Computed values

compound & space group & case & functional & mean atomic volume [Å3/atom] & experiment \\
\hline
ordered In0.5Ga0.25Al0.25As & No. 6 & (100) in-plane biaxial strain of +1.5% & PBE & 27 & - \\
cubic barium titanium oxide & No. 221 & (110) in-plane biaxial strain of -3% & SevenNet-0 (machine-learned potential) & 13 & unstrained BaTiO3 (Pm-3m): volume = 12.86 Å³/atom (diffraction) \\
Ga2CS & P3m1 & +3.6% biaxial strain in the (10-10) plane & LDA & 16 & - \\
DyAl & Pm-3m & - & PBEsol & 22 & - \\
ordered Mg0.5Cd0.5F2 & No. 65 & (001) in-plane biaxial strain of +0.5% & PBEsol & 13 & - \\
W3MoO12 & Pmm2 & - & PBEsol & 14 & - \\
CoNi3Si4 & No. 6 & - & PET-OMat-S (machine-learned potential) & 12 & - \\
ordered Sc0.5In0.5N & No. 38 & - & PET-OMat-S (machine-learned potential) & 12 & - \\
tin monophosphide & No. 164 & - & PBE+D3(BJ) & 25 & - \\
CdPbSSe & No. 156 & - & PBEsol & 31 & - \\
beta-InSe & P63/mmc & - & PET-OMat-S+D3(BJ) (machine-learned potential) & 30 & - \\
Fe3Co2 & Fmmm & +1% biaxial strain in the (100) plane & MEAM (force field) & 12 & - \\
BAlP2 & No. 156 & - & PBEsol & 16 & - \\
MgO & Fm-3m & - & r²SCAN & 9 & volume = 9.34 Å³/atom (diffraction) \\
GeSn2N4 & No. 11 & under uniaxial strain of +2% in the [001] direction & AM05 & 16 & - \\
yttrium oxyorthogermanate & No. 15 & (001) in-plane biaxial strain of -1.6% & PBE & 14 & unstrained Y2GeO5 (C2/c): volume = 14.09 Å³/atom (300 K, diffraction) \\
Pr3Co6Cd2 & No. 229 & - & PBE & 18 & - \\
CoSO4 & Cmcm & at 1.5 GPa & PBE & 11 & CoSO4 (Pnma) at ambient pressure: volume = 11.45 Å³/atom (diffraction) \\
BiVTe4 & P-6m2 & - & LDA & 27 & - \\
HfZr2N3 & P-3m1 & - & PBE & 12 & - \\
Zn2InGaO5 & No. 194 & (0001) in-plane biaxial strain of +1.5% & SevenNet-l3i5 (machine-learned potential) & 12 & - \\
rock-salt silver(I) chloride & No. 225 & under uniaxial strain of +1.5% in the [110] direction & MACE-MPA-0+D3(BJ) (machine-learned potential) & 21 & unstrained AgCl (Fm-3m): volume = 21.33 Å³/atom (diffraction) \\
WGe2 & P6222 & - & PBEsol & 15 & - \\
ordered Mg0.5Cd0.5Ga2O4 & No. 216 & (001) in-plane biaxial strain of +2% & LDA & 11 & - \\
TiNiAl4 & No. 38 & - & PBEsol & 14 & - \\
SiC & P3m1 & - & LDA & 11 & SiC (R3m): volume = 10.33 Å³/atom (diffraction) \\
ordered CdS0.5Se0.5 & No. 123 & (001) in-plane biaxial strain of +2% & PBEsol & 22 & - \\
CsPbSnF5 & Fmmm & - & PBE & 22 & - \\
iron monotelluride & No. 194 & - & PBEsol & 17 & volume = 17.67 Å³/atom (diffraction) \\
boron nitride & No. 216 & - & rev-vdW-DF2 & 6 & volume = 5.91 Å³/atom (diffraction) \\
Cu6InSn & No. 123 & (001) in-plane biaxial strain of -1% & PET-OMAD-S (machine-learned potential) & 14 & - \\
PbSn4Se5 & I4/mmm & - & SCAN & 28 & - \\